First-principles data

r2SCAN run on TaRuCo (space group P63/mmc), -3% uniaxial strain along [0001] finished: mean transverse normal strain = 0.777 %
HISS run on Ba1 Ir1 O6 Rh1 (space group P312, No. 149) (remark: without LO-TO splitting) finished: maximum zone-center phonon frequency (no LO-TO splitting) = 764 cm⁻¹
PBEsol run on monoclinic BaCO3 (space group P2_1/m, No. 11) finished: mean atomic volume = 15.4 Å3/atom; vs lab value: BaCO3 (Pnma): volume 15.22 Å³/atom (diffraction)
HSE06 run on ThTeF2 (space group Pmmn) finished: mean atomic volume = 19.4 Å3/atom
PET-OMat-S (machine-learned potential) run on rock-salt PbTe (space group Fm-3m, No. 225), +0.75% [110] uniaxial strain finished: ΔE vs. the undeformed cell = 0.216 meV/atom, tension-positive uniaxial stress = 0.252 GPa
PET-OMAD-S (machine-learned potential) run on Ag5 Sc1 (space group P-62m, No. 189) finished: compression modulus = 109 GPa
PBEsol+U+SOC run on CdMg3STe3 (space group R3m) finished: lowest Γ-point phonon frequency excluding acoustic modes (imaginary reported as negative) = 45.17 cm⁻¹
N12-SX run on ordered Sc0.75Ga0.25N (space group Cmmm, No. 65), under biaxial strain of -0.5% in the (010) plane finished: calculated bandgap = 1.57 eV
PBEsol run on Ag1 Ba2 Cu1 N1 (space group P4/mmm, No. 123) finished: ab-plane ρ × λ = 21.07 10⁻¹⁶ Ω m², ρλ product along [001] = 12.39 10⁻¹⁶ Ω m², Poisson's ratio (Hill) = 0.293, polycrystalline longitudinal sound velocity = 3.704 km/s, transverse sound velocity vt of the polycrystalline aggregate = 2.003 km/s, θD^el = 231.3 K
GW (G0W0 from HSE06) run on Ca5Se4Te (space group Immm) finished: calculated bandgap = 3.37 eV
HSE06 run on ordered Ge0.875Si0.125 (space group R3m, No. 160) finished: calculated bandgap = 0.86 eV
r2SCAN run on As1 Ga7 N2 P4 (space group R3m, No. 160) finished: lowest Γ-point phonon frequency excluding acoustic modes (imaginary reported as negative) = 44.36 cm⁻¹